{"formula": "AsB4P2Sb", "sg": "#6", "xc": "DFT-HSE06", "volume [Å³/atom]": 13.5}
{"formula": "NaCl-type yttrium monoselenide", "case": "[001] axis strained uniaxially by -1.6%", "measured": "unstrained YSe (Fm-3m): volume = 23.76 Å³/atom (diffraction)", "xc": "DFT-r2SCAN", "volume [Å³/atom]": 23.6}
{"formula": "Al2La3O9Ti", "sg": "#164", "case": "-3% (11-20) biaxial strain", "xc": "DFT-r2SCAN", "volume [Å³/atom]": 10.9}
{"formula": "Cu2F6KRb", "sg": "#97", "case": "pressure: 4 GPa", "xc": "MACE-MPA-0 (machine-learned potential)", "volume [Å³/atom]": 13.2}
{"formula": "MgCdSn2O4", "sg": "Pmm2", "xc": "r2SCAN+D3(BJ)", "volume [Å³/atom]": 16.7}
{"formula": "Y6ScGaN8", "sg": "P2/m", "xc": "DFT-PBEsol", "volume [Å³/atom]": 13.3}
{"formula": "BrClFr5I3", "sg": "#1", "case": "ordering with Cm symmetry, 42% of pairs unlike", "xc": "PET-MAD-S 1.6 (machine-learned potential)", "volume [Å³/atom]": 55.4}
{"formula": "Al4As6BIn", "sg": "#156", "xc": "GFN1-xTB (tight binding)", "volume [Å³/atom]": 21.0}
{"formula": "TaW3S5Te3", "sg": "Pm", "xc": "r2SCAN+D3(BJ)", "volume [Å³/atom]": 21.0}
{"formula": "RbCrTeO6", "sg": "P312", "case": "at 5 GPa", "xc": "DFT-PBEsol", "volume [Å³/atom]": 14.2}
{"formula": "Rh8V", "sg": "#139", "case": "pressure: 9 GPa", "xc": "GFN1-xTB (tight binding)", "volume [Å³/atom]": 12.9}
{"formula": "Ca2O6RhZn", "sg": "#12", "case": "pressure: 10 GPa", "xc": "DFT-PBEsol", "volume [Å³/atom]": 10.7}
{"formula": "C10H10Cl2N2Pd", "sg": "#12", "xc": "rVV10", "volume [Å³/atom]": 11.4}
{"formula": "Sn5SiGe6", "sg": "P3m1", "case": "-2% biaxial strain in the (0001) plane", "xc": "DFT-PBEsol", "volume [Å³/atom]": 26.5}
{"formula": "Cd3MgSr2", "sg": "#8", "xc": "DFT (LDA)", "volume [Å³/atom]": 26.8}
{"formula": "barium magnesium fluoride (BaMgF4)", "sg": "#63", "measured": "BaMgF4 (Cmc21): volume = 14.44 Å³/atom (100 K, diffraction)", "xc": "PET-MAD-S 1.6 (machine-learned potential)", "volume [Å³/atom]": 14.2}
{"formula": "Ag2Au2BaSe8Sn2Sr", "sg": "#3", "case": "+1% (001) biaxial strain", "xc": "DFT-HSE06", "volume [Å³/atom]": 29.1}
{"formula": "C6F4I2", "sg": "P21/c", "case": "+2% biaxial strain in the (001) plane", "measured": "unstrained C6F4I2 (P21/c): volume = 17.39 Å³/atom (180 K, diffraction)", "xc": "rVV10", "volume [Å³/atom]": 17.3}
{"formula": "Ir5V", "sg": "#65", "xc": "DFT-r2SCAN", "volume [Å³/atom]": 14.0}
{"formula": "Ta3NbW2C3", "sg": "P3m1", "xc": "DFT-PBEsol", "volume [Å³/atom]": 13.2}
{"formula": "gamma-MoNi3", "case": "+2.4% (001) biaxial strain", "measured": "unstrained MoNi3 (Pmmn): volume = 11.90 Å³/atom (diffraction)", "xc": "MACE-MPA-0 (machine-learned potential)", "volume [Å³/atom]": 12.3}
{"formula": "GaInO3", "sg": "#15", "measured": "GaInO3 (P63/mmc): volume = 11.42 Å³/atom (diffraction)", "xc": "DFT-PBEsol", "volume [Å³/atom]": 12.4}
{"formula": "Hg5Se5TeZn", "sg": "#25", "xc": "PBEsol+D3", "volume [Å³/atom]": 28.6}
{"formula": "O16SeSr2TeV4", "sg": "#12", "xc": "DFT-PBEsol", "volume [Å³/atom]": 15.1}
{"formula": "O6Sr2TaZr", "sg": "#225", "xc": "DFT-r2SCAN", "volume [Å³/atom]": 13.7}
{"formula": "Li9NS3", "sg": "#221", "xc": "DFT (LDA)", "volume [Å³/atom]": 11.9}
{"formula": "Pt5SiZn", "sg": "#123", "xc": "HISS+SOC", "volume [Å³/atom]": 14.9}
{"formula": "Mn2Au5", "sg": "C2/m", "case": "no spin", "measured": "Mn2Au5 (C2/m): volume = 16.67 Å³/atom (diffraction)", "xc": "DFT-PBEsol", "volume [Å³/atom]": 15.9}
{"formula": "Mo3Ga4", "sg": "Immm", "xc": "PET-OMat-S (machine-learned potential)", "volume [Å³/atom]": 15.4}
{"formula": "HgPbS4Sn2", "sg": "#10", "xc": "PET-OMAD-S (machine-learned potential)", "volume [Å³/atom]": 23.2}
{"formula": "YFeIn5", "sg": "P4/mmm", "xc": "DFT-PBEsol", "remark": "not the ground state", "volume [Å³/atom]": 21.6}
{"formula": "Mo3NbTaTi", "sg": "#8", "xc": "PET-MAD-S 1.6 (machine-learned potential)", "volume [Å³/atom]": 16.6}